Task: estimate the r²SCAN+D3(BJ) result for a Cd-on-Al substitution (Cd_Al) (next to 1 Al and 3 S) in a sheet of ordered AlSe0.5S0.5 (7.14% Cd substitution).
Answer: calculated largest energy gap near the Fermi level 1.572 eV and calculated ε(lowest unoccupied) − ε(highest occupied) 0.658 eV

Task: estimate the r²SCAN+rVV10 result for a neutral B monovacancy (V_B) in strontium hexaboride in No. 221 (56-atom supercell, B-rich conditions) (remark: doubtful: it includes the strain energy of another functional's geometry).
Answer: energy of formation 4.86 eV

Task: estimate the PBEsol result for Au substituting for Cd (site 1 of 2) in CdZnS2 in P3m1 (25% Au).
Answer: unit-cell edge length a 3.917 Å, c lattice constant 12.97 Å, ⟨d⟩ from the doped site to its 4 NNs 2.414 Å and atomic volume change ΔΩ/Ω_0 -1.752 %

Task: estimate the PBEsol result for InGaAl3As5 in No. 8.
Answer: m_e* 0.07 m₀

Q: What does MACE-MPA-0 (machine-learned potential) give for Se substituting for Br in Cd2Cl3Br in P3m1 (1 in 4) (remark: doubtful: it includes the strain energy of another functional's geometry)?
A: The substitution energy is 1.81 eV.

Task: estimate the MACE-MPA-0+D3(BJ) (machine-learned potential) result for a neutral Se-on-S antisite (Se_S) in ordered WS0.5Se1.5 in No. 156 (24-atom cell, chemical potentials of the pure elements).
Answer: energy of formation 0.42 eV

Q: What does r²SCAN give for a neutral Te monovacancy (V_Te) in a sheet of GeCrTe3 (30-atom cell, chemical potentials of the pure elements)?
A: The energy of formation is 1.70 eV.

Task: estimate the r²SCAN result for LaAu (010) in No. 63 (11.4 Å thick) (remark: doubtful: it includes the strain energy of another functional's geometry).
Answer: γ_surf 0.77 J/m2

Task: estimate the PBE result for the (110) surface of B2 NiAl in Pm-3m (6.1 Å film).
Answer: vacuum work function 4.55 eV
Experimentally, it has a work function of 4.81 eV (CsCl structure (B2), (110) face, photoemission low-energy cutoff).

Task: estimate the LDA result for Ga5PAs2Sb2 (11-20) in No. 160 (6.2 Å thick).
Answer: ionization potential (IP) 5.07 eV

Q: What does r²SCAN give for 3C-silicon carbide (110) (15.5 Å thick hydrogen-passivated film)?
A: The conduction band minimum below the vacuum level is 3.20 eV.

Task: estimate the WC result for fcc palladium.
Answer: mean atomic volume 14.6 Å³/atom
Measurements on Pd (Fm-3m) find a volume of 14.71 Å³/atom (diffraction).

Q: What does AM05 give for Ni5PtSi3 in No. 38 (remark: doubtful: it relaxed to a cell whose proportions differ from the given one's by over 8%)?
A: The mean atomic volume is 11.3 Å³/atom.

Q: What does r²SCAN+rVV10 give for VSnSe4 in No. 12?
A: The density of states N(E) averaged over approximately E_F ± 0.2 eV is 0.548 states/eV per atom, the degree of spin polarisation around E_F is 49.36 % and the largest local magnetic moment (spin contribution) is 1.437 μ_B.

Q: What does LAK give for Nb2Mo2Se5S in No. 6 (remark: doubtful: it includes the strain energy of another functional's geometry)?
A: The mixing energy relative to NbMoSe3 and NbMoS3 in the P21/m structure is 20.90 meV atom⁻¹.

Q: What does r²SCAN give for a neutral Ge monovacancy (V_Ge) in MoGeSi in No. 107 (27-atom cell, chemical potentials of the pure elements)?
A: The energy of formation is 2.54 eV.